Q: What does MACE-MPA-0+D3(BJ) (machine-learned potential) give for Hf$_3$SnO$_8$ (P3m1) (-1% isotropic strain within the (10$\bar{1}$0) plane)?
A: The energy relative to the unstrained cell is -2.494 meV/atom and the mean in-plane stress, positive in tension is 0.024 GPa.

Q: What does PET-OMAD-S (machine-learned potential) give for ordered CdS$_{0.5}$Se$_{0.5}$ (P4/mmm)?
A: The formation energy is -0.49 eV/atom.

Task: estimate the DFT-PBEsol result for ordered Si$_{0.5}$Ge$_{0.5}$ (P3m1) (at 1 gigapascals) (remark: without LO-TO splitting).
Answer: highest zone-center phonon 482 cm-1
Experimentally, Si0.5Ge0.5 (diamond-type random alloy, Fd-3m) has a highest zone-centre phonon of 490 cm⁻¹ (film, 300 K, Raman scattering).

Q: What does rev-vdW-DF2 give for HgAsNI$_2$ (Amm2)?
A: The density is 5.566 g/cm³, the mean distance to the nearest neighbour is 2.307 Å, the lattice constant a is 4.026 Å, the lattice constant c is 7.269 Å and the mean distance from the As site to its first shell of neighbours is 1.650 Å.

Q: What does GW (G₀W₀@PBE) give for BaSnF6 (R-3)?
A: The calculated band gap is 9.68 eV.

Task: estimate the HSEsol result for grattarolaite (Fe$_3$PO$_7$) (-2.25% (0001) biaxial strain, out-of-plane dimension fixed) (remark: not the ground state).
Answer: largest spin moment on one atom 3.924 μB
In the lab, unstrained Fe3PO7 (rhombohedral, R3m) shows an ordered moment of 4.14 μB (for Fe, neutron powder diffraction).

Task: estimate the rev-vdW-DF2 result for CuGaO2 (Cmc21) (-0.8% uniaxial strain along [001]) (remark: doubtful).
Answer: density of states within about 0.2 eV of the Fermi level 0.125 states/eV per atom

Task: estimate the PW91 result for rock-salt PbSe (Fm$\bar{3}$m) (remark: without LO-TO splitting).
Answer: highest zone-center phonon 31 cm-1
In experiments on PbSe (Fm-3m), the zone-centre TO phonon is 44 cm⁻¹ (300 K).

Task: estimate the DFT-PBEsol result for TaCrS$_4$ (Cmmm) ([010] axis strained uniaxially by +1.5%).
Answer: volume 18.6 Å³/atom

Q: What does r2SCAN+rVV10 give for Ti$_2$VHfO$_8$ (Cmmm) ([100] axis strained uniaxially by +1.6%)?
A: The largest spin moment on one atom is 0.963 μB.

Q: What does DFT (LDA) give for TaNbN2 (Cm) (+1.2% uniaxial strain along [001])?
A: The density of states within about 0.4 eV of the Fermi level is 0.131 states/eV per atom, the energy relative to the unstrained cell is 2.108 meV/atom and the uniaxial stress, positive in tension is 5.270 GPa.

Task: estimate the MACE-MPA-0 (machine-learned potential) result for AlIn$_2$NSb$_2$ (I$\bar{4}$m2).
Answer: volume 26.1 Å³/atom